Simulation summary

optB88-vdW run on Cu2SeTe (space group P-6m2) finished: atomic volume = 19.2 Å³/atom
DFT (r2SCAN) run on SiO2 (space group C2/c), uniaxially strained by -0.8% along [001] finished: calculated Eg^dir = 6.334 eV; vs experiment: unstrained SiO2 (P42/mnm): optical gap 8.75 eV (single crystal, 290 K, optical absorption threshold)
PW91 run on ZrNb5C6 (space group C2/m) finished: formation energy per atom = -0.70 eV atom⁻¹
rev-vdW-DF2 run on WCrS2Se2 (space group P3m1), under +1.12% shear between [11-20] and [0001] finished: strain-induced change in total energy = 0.133 meV per atom, shear component of the stress tensor = 0.179 GPa
DFT (PBE) run on Hf3CrC2N2 (space group P4mm), ε_biax = +0.5% in the (001) plane finished: total magnetic moment per atom = 0.35 Bohr magnetons per atom
PBE+D2 run on C40 MoSi2, uniaxially strained by +0.8% along [1-100] (remark: doubtful: the gap is so narrow that the bands may be crossed or inverted) finished: calculated Eg^dir = 0.495 eV
PBE+rVV10L run on SnCd2Te3 (space group I4/mmm) (remark: doubtful: it includes the strain energy of another functional's geometry) finished: formation energy per atom = -0.29 eV atom⁻¹
DFT (r2SCAN) run on cubic CsPbBr3 (space group Pm-3m), +2% uniaxial strain along [110] finished: calculated Eg^dir = 1.817 eV
DFT (PBEsol) run on calcite-type InBO3 (space group R-3c) finished: unit cell dimension a = 4.856 Å, c-axis lattice parameter = 15.45 Å, mass density = 5.484 g cm⁻³, avg. NN distance rNN = 1.540 Å, d_min(B–first shell) = 1.383 Å, maximum distance from B to its first-shell neighbors = 1.383 Å; vs experiment: a = 4.78, c = 15.49 Å (G0_1 (calcite type))
DFT (PBEsol) run on Sb4TeSe (space group P-3m1), uniaxially strained by +2.25% along [0001] finished: average lateral strain = -0.710 %
DFT (PBEsol) run on GaS, sheet finished: formation energy per atom = -0.64 eV atom⁻¹
DFT (PBEsol) run on LiCuBi (space group F-43m) finished: density of electronic states g(E) within roughly 0.2 eV on either side of the Fermi level = 0.445 states/eV per atom, average electron speed at the Fermi level = 7.491 10⁵ m/s
HSE06@PBE run on ZnAl2ZrN4 (space group Pm), at 6 GPa finished: calculated E_gap = 3.88 eV
mBJ run on Sc2TaNbO8 (space group P2), under +4.5% shear between [010] and [100] finished: calculated Eg^dir = 4.471 eV
PBE+D3(BJ) run on SrHgPBr (space group Pmm2) finished: lowest q = 0 optical phonon frequency ν_opt (minus sign if imaginary) = 40.91 1/cm
DFT (r2SCAN) run on InGa3N3Sb (space group Pmm2), -0.8% uniaxial strain along [100] finished: density of electronic states g(E) within roughly 0.2 eV on either side of the Fermi level = 0.125 states/eV per atom